DFT results

When an atomically thin sheet of Cl₂Mn is calculated with HSE, the calculated bandgap is 4.65 eV.
When an atomically thin sheet of NbS₈W₃ (uniaxial ε = -2.4% along the shortest lattice translation) is calculated with r²SCAN, the calculated bandgap is 0.00 eV.
We ran GGA-PBEsol on orthorhombic HfO₅W in Pmma (at a pressure of 5 GPa) (remark: doubtful: the gap is so narrow that the bands may be crossed or inverted) and found that its calculated bandgap is 0.08 eV.
When triclinic CoCuH₄O₄ in P1̄ (-1.6% axial strain in the [100] direction) is calculated with rVV10 (remark: doubtful: the gap is so narrow that the bands may be crossed or inverted), the calculated bandgap is 0.13 eV.
When orthorhombic Fe₂NiPt₃ in Pmm2 is calculated with GGA-PBEsol, the calculated bandgap is 0.00 eV.
When cubic ordered In₀.₇₅Ga₀.₂₅P in P4̄3m (fixed In₃GaAs₄ cell) is calculated with HSEsol, the calculated bandgap is 0.57 eV. When In0.75Ga0.25P (P63mc) is measured, the band gap is 1.6 eV (nanostructure, 10 K, photoluminescence assigned to band-to-band emission).
We ran GGA-PBEsol on tetragonal ordered Si₂.₅Ge₀.₅C₂ in I4̄m2 (+0.5% axial strain in the [001] direction) and found that its calculated bandgap is 0.00 eV.
We ran DFT-LDA on trigonal ordered TlGaS₀.₂₅Se₁.₇₅ in P3m1 (remark: doubtful: the gap is so narrow that the bands may be crossed or inverted) and found that its calculated bandgap is 0.02 eV.